{"formula": "AlAs3In2", "sg": "I-4m2, No. 119", "xc": "PET-OMat-S (machine-learned potential)", "volume [Å³ per atom]": 27.4}
{"formula": "HfO4Si", "sg": "Ima2, No. 46", "experiment": "HfO4Si (I41/amd): volume = 10.73 Å³/atom (diffraction)", "xc": "r2SCAN", "volume [Å³ per atom]": 24.9}
{"formula": "PtS4Zr", "sg": "P2/m, No. 10", "case": "-3% biaxial strain in the (100) plane", "xc": "PBE+rVV10L", "hole mass (harmonic mean over directions) [m_e]": 0.530}
{"formula": "AgCoNi", "sg": "P3m1, No. 156", "xc": "PBEsol", "remark": "doubtful", "energy of formation [eV per atom]": 0.28}
{"formula": "InGaAlSb3", "sg": "P3m1", "xc": "PET-OMat-S (machine-learned potential)", "lowest optical phonon at the zone centre (negative if imaginary) [cm⁻¹]": 32.06}
{"formula": "GeSiSn2", "sg": "P3m1, No. 156", "xc": "PBEsol", "energy of formation [eV per atom]": 0.12}
{"formula": "B6Ca2MnO12", "sg": "R-3, No. 148", "xc": "r2SCAN", "largest spin moment on one atom [μB]": 4.590}
{"formula": "beta-NNbO", "case": "+3% biaxial strain in the (001) plane, other dimensions held", "experiment": "NNbO (P21/c): optical gap = 2.1 eV (at an unstated temperature, on a film)", "xc": "PBEsol", "calculated band gap [eV]": 1.58}
{"formula": "Br6K2Sn", "sg": "Fm-3m, No. 225", "case": "at 2 GPa", "xc": "LDA", "volume [Å³ per atom]": 27.8}
{"formula": "Ge3N8Si3", "sg": "Pm, No. 6", "xc": "PBE", "energy of formation [eV per atom]": -0.54}
{"formula": "CHf2N6Zr5", "sg": "Cm, No. 8", "case": "+1.2% biaxial strain in the (001) plane", "xc": "PET-OMat-S (machine-learned potential)", "volume [Å³ per atom]": 12.3}
{"formula": "CuMn2BiTe4", "sg": "Cm", "case": "+4.5% biaxial strain in the (010) plane", "xc": "PBE", "largest spin moment on one atom [μB]": 4.162, "energy relative to the unstrained cell [meV/atom]": 21.36, "mean in-plane stress, positive in tension [GPa]": 2.310}